Formula; Symmetry; Case; Theory; Remark; Result; experiment
TaCoW2; F-43m; -; DFT (PBEsol); not the ground state; "D(E) averaged from about 0.2 eV below to about 0.2 eV above EF 0.800 states/eV per atom; mean carrier speed at the Fermi energy 2.822 10⁵ m/s; electron spin polarization in an energy window around EF 4.34 %; max. atomic spin moment ms 1.215 μB"; -
Ga2AgAu; #225; -; DFT (PBE); -; "D(E) averaged from about 0.2 eV below to about 0.2 eV above EF 0.354 states/eV per atom; mean carrier speed at the Fermi energy 11.68 10⁵ m/s"; -
W7Ta; #10; -; DFT (PBEsol); -; D(E) averaged from about 0.2 eV below to about 0.2 eV above EF 0.403 states/eV per atom; -
HfZrSe3Te; P3m1; -0.5% biaxial strain in the (0001) plane; r2SCAN+D3(BJ); -; "D(E) averaged from about 0.2 eV below to about 0.2 eV above EF 0.145 states/eV per atom; total energy per atom referenced to zero strain 0.563 meV/atom; average in-plane stress (σxx + σyy)/2 (tensile > 0) -0.649 GPa"; -
NbSi3C2Ge2; Cm; -; DFT (PBE); -; D(E) averaged from about 0.2 eV below to about 0.2 eV above EF 0.190 states/eV per atom; -
ordered Ge0.5Si2.5C; #160; -; DFT (PBE); -; D(E) averaged from about 0.2 eV below to about 0.2 eV above EF 0.247 states/eV per atom; -
WTiN; #8; -2.25% (001) biaxial strain, out-of-plane dimension fixed; LAK; -; D(E) averaged from about 0.2 eV below to about 0.2 eV above EF 0.302 states/eV per atom; -
CrPAs; #12; +4.5% shear, axes [010] and [001]; DFT (PBE); -; "D(E) averaged from about 0.2 eV below to about 0.2 eV above EF 0.297 states/eV per atom; total energy per atom referenced to zero strain 7.068 meV/atom; shear stress σs 3.605 GPa"; -
selenium (Se); #12; at p = 4.5 GPa; DFT (r2SCAN); doubtful; D(E) averaged from about 0.2 eV below to about 0.2 eV above EF 0.098 states/eV per atom; -
Ti2NbZrSi4; #47; -; DFT (PBE); -; D(E) averaged from about 0.2 eV below to about 0.2 eV above EF 0.589 states/eV per atom; -
LaTiFe4Si4; C2/m; +3% uniaxial strain along [010], other dimensions held; BLYP; -; D(E) averaged from about 0.2 eV below to about 0.2 eV above EF 0.867 states/eV per atom; -
ordered Ta0.2Nb0.8N; #187; +1.5% isotropic strain within the (0001) plane; DFT (PBEsol); -; "D(E) averaged from about 0.2 eV below to about 0.2 eV above EF 0.115 states/eV per atom; total energy per atom referenced to zero strain 11.15 meV/atom; average in-plane stress (σxx + σyy)/2 (tensile > 0) 11.08 GPa"; -
CrTi2Hf2C5; #166; -2% isotropic strain within the (0001) plane; DFT (PBEsol); -; "D(E) averaged from about 0.2 eV below to about 0.2 eV above EF 0.242 states/eV per atom; total energy per atom referenced to zero strain 15.51 meV/atom; average in-plane stress (σxx + σyy)/2 (tensile > 0) -11.96 GPa"; -
bcc lithium; -; -; AM05; -; "D(E) averaged from about 0.2 eV below to about 0.2 eV above EF 0.481 states/eV per atom; mean carrier speed at the Fermi energy 8.351 10⁵ m/s; isotropically averaged Drude plasma energy 6.725 eV; bulk resistivity × MFP, directional mean 9.385 10⁻¹⁶ Ω m²"; plasma energy = 6.4 eV (by fitting optical data)
Hf3Ti2N5; R-3m; -1% uniaxial strain along [11-20]; DFT (PBE); -; "D(E) averaged from about 0.2 eV below to about 0.2 eV above EF 0.394 states/eV per atom; total energy per atom referenced to zero strain 1.296 meV/atom; applied uniaxial stress (σ > 0 for tension) -3.868 GPa"; -
double perovskite La2CrFeO6; R-3; -1% uniaxial strain along [0001]; revTPSS; not the ground state; "D(E) averaged from about 0.2 eV below to about 0.2 eV above EF 0.401 states/eV per atom; electron spin polarization in an energy window around EF 10.06 %; max. atomic spin moment ms 3.932 μB"; -
aluminum diboride (AlB2); #191; +1.5% isotropic strain within the (10-10) plane; WC; -; "D(E) averaged from about 0.2 eV below to about 0.2 eV above EF 0.130 states/eV per atom; total energy per atom referenced to zero strain 5.505 meV/atom; average in-plane stress (σxx + σyy)/2 (tensile > 0) 6.467 GPa"; -
BiSr; #63; at p = 3 GPa; DFT (PBEsol); -; "D(E) averaged from about 0.2 eV below to about 0.2 eV above EF 0.663 states/eV per atom; mean carrier speed at the Fermi energy 4.488 10⁵ m/s"; -
ordered Si0.5Sn0.5; #221; -; DFT (PBEsol); -; "D(E) averaged from about 0.2 eV below to about 0.2 eV above EF 0.522 states/eV per atom; mean carrier speed at the Fermi energy 14.76 10⁵ m/s; total energy with respect to the R-3m structure 146.3 meV/atom"; -
Ta2ZrSi6; #21; -1.6% isotropic strain within the (010) plane; DFT (PBE); -; "D(E) averaged from about 0.2 eV below to about 0.2 eV above EF 0.218 states/eV per atom; total energy per atom referenced to zero strain 10.98 meV/atom; average in-plane stress (σxx + σyy)/2 (tensile > 0) -7.354 GPa"; -
CdSnTe2; #123; -; DFT (r2SCAN); -; "D(E) averaged from about 0.2 eV below to about 0.2 eV above EF 0.187 states/eV per atom; mean carrier speed at the Fermi energy 7.077 10⁵ m/s"; -
ScSe; P63mc; -; DFT-LDA; -; "D(E) averaged from about 0.2 eV below to about 0.2 eV above EF 1.755 states/eV per atom; mean carrier speed at the Fermi energy 1.409 10⁵ m/s"; -
SnIn; #194; -; AM05; -; D(E) averaged from about 0.2 eV below to about 0.2 eV above EF 0.533 states/eV per atom; -
In2RuLi; #225; -; MS2; -; "D(E) averaged from about 0.2 eV below to about 0.2 eV above EF 0.494 states/eV per atom; mean carrier speed at the Fermi energy 6.478 10⁵ m/s"; -